r2SCAN predicts that Ruddlesden-Popper SrLa2Al2O7 has a volume per atom of 12 Å³/atom.
r2SCAN predicts that Li2AgAl (Fm-3m, No. 225) has a volume per atom of 15 Å³/atom. As measured, Li2AgAl (F-43m) has a volume of 16.00 Å³/atom (diffraction).
r2SCAN gives Pd3H4 (Pm-3m, No. 221) a volume per atom of 9 Å³/atom.
r2SCAN+rVV10 gives NaSnSbTe3 (P3m1, No. 156) a volume per atom of 31 Å³/atom.
r2SCAN gives Li2SrV2O7 (I4/mmm, No. 139) a volume per atom of 10 Å³/atom.
r2SCAN predicts that ScTaC2 (I41/amd) has a volume per atom of 12 Å³/atom.
r2SCAN+rVV10 predicts that NaN3 (R-3m, No. 166) has a volume per atom of 14 Å³/atom.
r2SCAN+rVV10 predicts that CaBiI (P21/m) has a volume per atom of 32 Å³/atom.
r2SCAN gives Ba2PbZrO6 (R-3) a volume per atom of 15 Å³/atom.
r2SCAN gives Ba2ZnTeO6 (Fm-3m, No. 225) a volume per atom of 14 Å³/atom.
r2SCAN predicts that C15 ScAl2 (Fd-3m) has a volume per atom of 18 Å³/atom.
r2SCAN+rVV10 predicts that Tl3InCl4 (Im-3m, No. 229) has a volume per atom of 27 Å³/atom.